At the hybrid DFT (HSE06) level, a neutral ruthenium-on-platinum antisite (RuPt) in HfRuPtSi2 (I-4m2, No. 119) (45-atom cell, from the pure elements) (remark: doubtful: it includes the strain energy of another functional's geometry) shows a formation energy of 0.08 eV. According to DFT (PBEsol), a neutral N interstitial in ScHf4In5 (P4/mmm) (40-atom cell, from the pure elements) (remark: doubtful) has a formation energy of -1.29 eV. According to rSCAN, silicon substituting for aluminum (SiAl) in ordered In0.25Ga0.5Al0.25Sb (I-42m, No. 121) (1 in 5) (remark: doubtful: it includes the strain energy of another functional's geometry) has a ΔE_sub of 1.33 eV. At the TM level, titanium substituting for niobium (Ti_Nb) in NbVSb4 (Cm, No. 8) (1 in 6) (remark: doubtful: it includes the strain energy of another functional's geometry) shows a ΔE_sub of -0.23 eV. At the MGGAC level, the neutral vanadium self-interstitial in TaV3Te8 (P-6m2, No. 187) (36-atom cell) shows a D(E) averaged from about 0.4 eV below to about 0.4 eV above EF of 0.480 states/eV per atom, a DOS spin polarization near EF of 53.56 %, a net spin magnetization integrated over the cell of 15.66 μB and a maximum local spin moment of 2.428 μB. At the r2SCAN+rVV10 level, a (10-10)-oriented surface of PbSe (P63/mmc, No. 194) (7.3 Å film) shows an electron affinity of 4.10 eV. In experiments on PbSe (Fm-3m), the electron affinity is 4.2 eV. According to DFT (PBEsol), Ag substituting for Ir (8-fold site) in Hf4Ir3Cu (I4/mmm) (1 in 12) has a ΔE_sub of 2.09 eV. According to PET-OMAD-S (machine-learned potential), a (11-20)-oriented surface of CdCN2 (R-3m, No. 166) (15.9 Å film) has a specific surface energy of 0.46 J/m². At the HSE03 level, CaScPt2Al (I-4m2) shows a D(E) averaged from about 0.4 eV below to about 0.4 eV above EF of 0.455 states/eV per atom. At the hybrid DFT (HSE06) level, a neutral palladium-on-tellurium antisite (PdTe) (site 1 of 5) in Zr2Pd3Te10 (P-1, No. 2) (30-atom cell) shows a D(E) averaged from about 0.4 eV below to about 0.4 eV above EF of 0.300 states/eV per atom. According to r2SCAN+D3(BJ)-ATM, the (010) surface of Ca3Mg2In3 (Immm) (9.8 Å film) has a D(E) averaged from about 0.2 eV below to about 0.2 eV above EF of 0.454 states/eV per atom. According to hybrid DFT (HSE06), tin substituting for zinc (SnZn) in wurtzite-derived Zn2PN3 (1 in 12) has a calculated widest band gap in the vicinity of the Fermi level of 2.254 eV and a calculated energy gap between occupied and unoccupied states of 2.254 eV. In the lab, undoped Zn2PN3 (Cmc21) shows a band gap of 3.7 eV (powder, diffuse reflectance). At the DFT (r2SCAN) level, Zr2Ru2IrRh3 (Fmmm, No. 69) shows a mean atomic volume of 15.3 A^3/atom. According to AM05, aluminum substituting for zinc (AlZn) (3-fold site) in MgZn2WO6 (R3, No. 146) (1 in 8) has a net spin magnetization integrated over the cell of 0.982 μB and a maximum local spin moment of 0.215 μB. According to PET-OMAD-S (machine-learned potential), CaAuAl (P4/nmm, No. 129) has an isotropic shear modulus μ (Hill approximation) of 26.65 GPa, an E_Hill of 70.04 GPa, a single-crystal elastic constant C11 of 98.81 GPa, a single-crystal elastic constant C12 of 33.73 GPa, a single-crystal elastic constant C13 of 53.37 GPa and a single-crystal elastic constant C33 of 86.40 GPa. According to vdW-DF2, a (11-20)-oriented surface of Nb4GeC2Sb (P-6m2, No. 187) (4.9 Å film) (remark: doubtful: it includes the strain energy of another functional's geometry) has a specific surface energy of 1.50 J/m². According to PET-MAD-S 1.6 (machine-learned potential), a neutral Zr vacancy (14-fold site) in Zr3PtN (Cmcm) (30-atom cell, from the pure elements) has a formation energy of 3.56 eV. According to PET-OMAD-S (machine-learned potential), a (100)-oriented surface of KAu3Sn3 (Pmmn, No. 59) (9.3 Å film) has a specific surface energy of 0.54 J/m². According to PET-OMat-S (machine-learned potential), a neutral copper vacancy (VCu) in Au2Cu2Sn (P4/mbm, No. 127) (30-atom cell, from the pure elements) has a formation energy of 0.17 eV. At the OFR2 level, HfO2 (Pbcn, No. 60) shows a conduction-band effective mass of 0.99 m_0. According to DFT (PBEsol), a neutral N vacancy (site 2 of 5) in Nb5WCN5 (Cm) (36-atom cell, from the pure elements) has a formation energy of 3.12 eV. According to mBEEF, a (110)-oriented surface of LiNi2Si (Fm-3m, No. 225) (9.7 Å film) (remark: doubtful: it includes the strain energy of another functional's geometry) has a specific surface energy of 1.46 J/m². At the optPBE-vdW level, P substituting for Ga in hexagonal YGaO3 (P63cm) (1 in 6) shows a ΔE_sub of 2.16 eV. At the hybrid DFT (HSE06) level, high-temperature BaGeO3 shows a mean atomic volume of 17.2 A^3/atom.